DFT results

[r²SCAN] Ru3Pt2CuAl2 (P4/mmm): unit-cell edge length a = 2.816 angstrom, lattice parameter c = 13.90 angstrom, mass density = 12.22 g/cc, average nearest-neighbor distance = 2.607 angstrom, mean nearest-neighbour (NN) distance of copper for a coordination number of 12 = 2.652 angstrom
[r²SCAN] La3IrPt (C2/m), copper-for-platinum substitution, 1 out of 6: unit-cell edge length a = 15.03 angstrom, lattice parameter b = 4.345 angstrom, lattice parameter c = 9.897 angstrom, average nearest-neighbor distance at the 7-coordinate dopant site = 3.010 angstrom, per-atom volume change ΔV/V0 = -0.208 %
[r²SCAN] ordered Cd0.5Hg0.5S0.25Te0.75 (R3m), arsenic-for-sulfur substitution, 1 out of 4: unit-cell edge length a = 4.537 angstrom, lattice parameter c = 44.42 angstrom, average nearest-neighbor distance at the 4-coordinate dopant site = 2.599 angstrom, per-atom volume change ΔV/V0 = 0.270 %
[r²SCAN] Ca2Pt2In (C2/c): unit-cell edge length a = 10.11 angstrom, lattice parameter b = 5.684 angstrom, lattice parameter c = 8.146 angstrom, mass density = 8.585 g/cc, average nearest-neighbor distance = 2.803 angstrom, β (conventional cell) = 104.6 deg [expt.: a = 10.043, b = 5.689, c = 8.131 Å (X-ray powder and single-crystal diffraction, on the paper's own axes)]
[r²SCAN] Ti2NbIn (Fm-3m), zinc-for-indium substitution, 1 out of 8: unit-cell edge length a = 6.570 angstrom, average nearest-neighbor distance at the 8-coordinate dopant site = 2.765 angstrom, per-atom volume change ΔV/V0 = -1.111 %
[GGA-PBEsol] CrPt4 (C2/m): unit-cell edge length a = 8.658 angstrom, lattice parameter b = 3.863 angstrom, lattice parameter c = 6.119 angstrom
[HSE] Sr2SnO4 (P42/ncm), cadmium-for-strontium substitution, 1 out of 8: unit-cell edge length a = 5.750 angstrom, lattice parameter c = 12.46 angstrom, average nearest-neighbor distance at the 7-coordinate dopant site = 2.596 angstrom, per-atom volume change ΔV/V0 = -1.193 %
[r²SCAN] Ag6Sn5 (C2/m): unit-cell edge length a = 7.163 angstrom, lattice parameter b = 11.89 angstrom, lattice parameter c = 5.923 angstrom
[r²SCAN] ZrRhNiIn (F-43m), Cd substituting for In, 1 in 8: unit-cell edge length a = 6.387 angstrom, average nearest-neighbor distance at the 8-coordinate dopant site = 2.783 angstrom, per-atom volume change ΔV/V0 = -0.172 %
[r²SCAN] GaAl4BP6 (P1): unit-cell edge length a = 3.737 angstrom, lattice parameter b = 6.187 angstrom, lattice parameter c = 9.976 angstrom
[r²SCAN] Sc2Rh4Zn2B (I4/mmm): unit-cell edge length a = 5.879 angstrom, lattice parameter c = 7.379 angstrom, mass density = 8.374 g/cc, average nearest-neighbor distance = 2.236 angstrom, mean nearest-neighbour distance of Zn = 2.144 angstrom
[r²SCAN] Pd5Au4Ag2 (P-1), copper-for-silver substitution, 1 out of 6: unit-cell edge length a = 4.898 angstrom, lattice parameter b = 4.927 angstrom, lattice parameter c = 7.473 angstrom, average nearest-neighbor distance at the 12-coordinate dopant site = 2.797 angstrom, per-atom volume change ΔV/V0 = -0.929 %
[r²SCAN] Nb3CAs (Cmcm): unit-cell edge length a = 3.366 angstrom, lattice parameter b = 10.76 angstrom, lattice parameter c = 8.194 angstrom, mass density = 8.183 g/cc, average nearest-neighbor distance = 2.272 angstrom, mean nearest-neighbour (NN) distance of niobium for a coordination number of 2 = 2.200 angstrom
[r²SCAN] Sc4BiTe3 (Cmmm): unit-cell edge length a = 8.379 angstrom, lattice parameter b = 11.85 angstrom, lattice parameter c = 4.188 angstrom, mass density = 6.163 g/cc, average nearest-neighbor distance = 2.961 angstrom, mean nearest-neighbour (NN) distance of bismuth for a coordination number of 6 = 2.961 angstrom
[r2SCAN+rVV10] ordered GeS0.125Se0.375Te0.5 (Pm), phosphorus-for-tellurium substitution (site 4 of 4), 1 out of 8: unit-cell edge length a = 8.346 angstrom, lattice parameter b = 3.976 angstrom, lattice parameter c = 11.66 angstrom, average nearest-neighbor distance at the 6-coordinate dopant site = 2.761 angstrom, per-atom volume change ΔV/V0 = -3.249 %
[r²SCAN] Ba2IrCuO6 (I4/m), potassium-for-barium substitution, 1 out of 6 (remark: not the ground state): unit-cell edge length a = 5.512 angstrom, lattice parameter c = 8.681 angstrom, average nearest-neighbor distance at the 12-coordinate dopant site = 2.884 angstrom, per-atom volume change ΔV/V0 = -0.763 %
[r2SCAN+D3(BJ)] HfZr3SeTe7 (Pm): unit-cell edge length a = 6.850 angstrom, lattice parameter b = 3.958 angstrom, lattice parameter c = 13.41 angstrom
[HSE] CdP2 (Pna21): unit-cell edge length a = 9.941 angstrom, lattice parameter b = 5.438 angstrom, lattice parameter c = 5.200 angstrom, mass density = 4.120 g/cc, average nearest-neighbor distance = 2.297 angstrom, mean nearest-neighbour (NN) distance of phosphorus for a coordination number of 2 = 2.182 angstrom [expt.: a = 9.9, b = 5.408, c = 5.171 Å (diffraction, on the paper's own axes), density = 4.18 g/cm³ (α, single crystal, X-ray)]
[r²SCAN] Al3B3P4As2 (Cm), nickel-for-aluminum substitution (site 1 of 3), 1 out of 6: unit-cell edge length a = 19.07 angstrom, lattice parameter b = 3.484 angstrom, lattice parameter c = 6.135 angstrom, average nearest-neighbor distance at the 4-coordinate dopant site = 2.243 angstrom, per-atom volume change ΔV/V0 = -3.409 %
[r2SCAN+rVV10] TiW2NbSe8 (P-6m2): unit-cell edge length a = 3.382 angstrom, lattice parameter c = 25.96 angstrom
[r²SCAN] MgTiCu4 (P4/mmm): unit-cell edge length a = 3.095 angstrom, lattice parameter c = 8.477 angstrom
[r2SCAN+rVV10] ZrS3 (P21/m), cobalt-for-zirconium substitution, 1 out of 8: unit-cell edge length a = 5.102 angstrom, lattice parameter b = 3.642 angstrom, lattice parameter c = 9.037 angstrom, average nearest-neighbor distance at the 8-coordinate dopant site = 2.652 angstrom, per-atom volume change ΔV/V0 = -0.453 %
[GGA-PBEsol] LaGa2 (Cmmm), yttrium-for-lanthanum substitution, -2.4% equibiaxial strain parallel to (11-20), Y doping level 12.5%: unit-cell edge length a = 4.290 angstrom, lattice parameter b = 7.262 angstrom, lattice parameter c = 4.263 angstrom, average nearest-neighbor distance at the 12-coordinate dopant site = 3.216 angstrom, per-atom volume change ΔV/V0 = -0.662 %
[r²SCAN] Zr4C3O (Cmmm), phosphorus-for-oxygen substitution, 1 out of 4: unit-cell edge length a = 6.719 angstrom, lattice parameter b = 9.452 angstrom, lattice parameter c = 3.333 angstrom, average nearest-neighbor distance at the 6-coordinate dopant site = 2.479 angstrom, per-atom volume change ΔV/V0 = 3.099 %